Q: What does r2SCAN meta-GGA give for Ba3BPO7 [P63mc]?
A: The a-axis length is 5.521 Å, the lattice constant c is 14.70 Å, the ρ_calc is 4.842 g/cm^3 and the mean NN distance is 1.775 Å.
Experimentally, it has a = 5.49, c = 14.755 Å and a density of 4.883 g/cm³ (hexagonal, calculated from X-ray cell).

Task: estimate the PBE+U result for Ag3VF8 [Cmcm].
Answer: max. atomic spin moment ms 0.960 μB

Q: What does LAK give for Pt4Se7Te [Cm] (remark: doubtful: it includes the strain energy of another functional's geometry)?
A: The formation energy from the elements is -0.35 eV/atom.

Task: estimate the PET-OMat-S (machine-learned potential) result for Ga4Al2PAs5 [Cm].
Answer: formation energy from the elements -0.40 eV/atom

Task: estimate the PET-OMAD-S (machine-learned potential) result for GeSi3 [P-4m2].
Answer: mean atomic volume 20.6 A^3/atom

Task: estimate the r2SCAN meta-GGA result for ScInN2 [R-3m].
Answer: mean atomic volume 12.0 A^3/atom

Q: What does DFT (PBEsol) give for SnGeO4 [Cmmm] (-2% biaxial strain in the (001) plane)?
A: The E(ε) − E(0) is 9.906 meV per atom and the average in-plane stress (σxx + σyy)/2 (tensile > 0) is -7.186 GPa.

Q: What does PBE+D4 give for CaMg2As2 [P-3m1] (-0.8% (0001) biaxial strain) (remark: doubtful: the cell isn't fully relaxed)?
A: The E(ε) − E(0) is -1.138 meV per atom and the average in-plane stress (σxx + σyy)/2 (tensile > 0) is -0.907 GPa.

Task: estimate the DFT (PBEsol) result for YLuAl2O6 [I-42m].
Answer: formation energy from the elements -3.38 eV/atom

Task: estimate the DFT (PBEsol) result for NaCuCdTe2 [P-4m2].
Answer: ρ_calc 5.504 g/cm^3, mean NN distance 2.808 Å, a-axis length 4.503 Å, lattice constant c 6.758 Å and mean distance between the cadmium site and the 4 closest atoms 2.826 Å

Task: estimate the PBE+D3(BJ) result for Cu2WS4 [P-42m] (+3% biaxial strain in the (001) plane).
Answer: lowest optical-branch frequency at the BZ center (negative for an imaginary mode) 92.05 cm-1 and direction-averaged optical dielectric constant 6.229

Q: What does DFT (PBE) give for CuGaTi2O6 [R3] (uniaxial strain ∥ [1-100]: -0.8%) (remark: doubtful)?
A: The hole effective mass (harmonic mean over directions) is 5.046 m0.

Task: estimate the WC result for La2YScO6 [P3m1] (remark: doubtful: it includes the strain energy of another functional's geometry).
Answer: formation energy from the elements -3.42 eV/atom

Q: What does DFT (PBE) give for Fe3Pt2Co3 [P-4m2] (+1% (001) biaxial strain)?
A: The magnetic moment per atom is 1.77 μ_B/atom.

Task: estimate the DFT (PBE) result for Pt4GeSi3 [Pm] (uniaxial strain ∥ [100]: +2.4%).
Answer: electronic density of states near the Fermi level (within about 0.2 eV) 0.246 states/eV per atom, E(ε) − E(0) 4.297 meV per atom and uniaxial stress σ (positive in tension) 3.351 GPa

Q: What does DFT (PBE) give for MgZnAl4O8 [F-43m] (remark: doubtful)?
A: The hole effective mass (harmonic mean over directions) is 1.087 m0.

Task: estimate the PET-OMat-S+D3(BJ) (machine-learned potential) result for GeSiO4 [P21].
Answer: mean atomic volume 14.1 A^3/atom

Task: estimate the PBE+D3(BJ) result for TiMoSSe3 [P3m1] (-1% biaxial strain in the (0001) plane).
Answer: mean atomic volume 19.4 A^3/atom

Task: estimate the GFN1-xTB (tight binding) result for W2Mo2SSe7 [P3m1] (-1.5% (0001) biaxial strain).
Answer: hole effective mass (harmonic mean over directions) 1.390 m0, E(ε) − E(0) 4.945 meV per atom and average in-plane stress (σxx + σyy)/2 (tensile > 0) -2.846 GPa

Task: estimate the SevenNet-l3i5 (machine-learned potential) result for MgZn5O6 [Cm] (-0.8% (001) biaxial strain).
Answer: E(ε) − E(0) 0.819 meV per atom and average in-plane stress (σxx + σyy)/2 (tensile > 0) -1.328 GPa

Q: What does DFT (PBEsol) give for SrLa2Hf3O9 [P-3m1] (remark: doubtful)?
A: The formation energy from the elements is -3.33 eV/atom.

Task: estimate the DFT (PBEsol) result for Hf3SnO8 [I-42m] (remark: without LO-TO splitting).
Answer: highest optical phonon frequency at Γ 705 cm-1

Q: What does DFT (PBE) give for CuGaSn2O6 [R3]?
A: The a-axis length is 5.391 Å, the lattice constant c is 14.14 Å, the ρ_calc is 6.532 g/cm^3 and the mean NN distance is 2.030 Å.

Q: What does r2SCAN+D3(BJ) give for In2SSe2 [P-3m1] (+2% (0001) biaxial strain, out-of-plane dimension fixed)?
A: The mean NN distance is 2.695 Å, the minimum first-shell coordination distance d_min of In is 2.646 Å and the maximum first-shell In–neighbour separation r_max is 2.891 Å.

Task: estimate the DFT (PBE) result for BAl7N8 [P3m1].
Answer: calculated minimum direct energy gap 4.069 eV

Q: What does DFT (PBEsol) give for SiO2 [Ima2] (+0.8% (001) biaxial strain)?
A: The E(ε) − E(0) is 0.459 meV per atom and the average in-plane stress (σxx + σyy)/2 (tensile > 0) is 0.930 GPa.

Task: estimate the DFT (PBEsol) result for IrCu5 [R-3m] (under 6 GPa pressure).
Answer: a-axis length 4.253 Å, lattice constant c 14.37 Å, ρ_calc 11.29 g/cm^3, mean NN distance 2.348 Å, minimum first-shell coordination distance d_min of Cu 2.309 Å and maximum first-shell Cu–neighbour separation r_max 2.523 Å

Q: What does DFT (PBEsol) give for tetragonal WO3 [P4/ncc] (-3% uniaxial strain along [110])?
A: The a-axis length is 5.151 Å, the lattice constant c is 7.887 Å, the ρ_calc is 7.359 g/cm^3, the mean NN distance is 1.830 Å, the minimum first-shell coordination distance d_min of O is 1.765 Å and the maximum first-shell O–neighbour separation r_max is 1.905 Å.
In experiments on unstrained WO3 (P21/c), the density is 7.16 g/cm³. In experiments on unstrained WO3 (P4/ncc), a = 5.288, c = 7.863 Å (diffraction).

Task: estimate the DFT (PBE) result for Li4Au2InSn [R3m].
Answer: calculated electronic band gap 0.00 eV

Q: What does DFT-LDA give for bridgmanite (MgSiO3) [Pnma] (+1.5% [100] uniaxial strain, lateral dimensions fixed)?
A: The me* is 0.44 m0.

Q: What does DFT (PBE) give for Y2ScInN4 [Cm] (uniaxial strain ∥ [100]: -0.75%)?
A: The me* is 0.38 m0.

Task: estimate the DFT (PBEsol) result for MnFePtCo5 [Pmmm] (-2.4% uniaxial strain along [001]) (remark: doubtful).
Answer: electronic density of states near the Fermi level (within about 0.2 eV) 1.521 states/eV per atom and spin polarisation in the vicinity of the Fermi level 0.69 %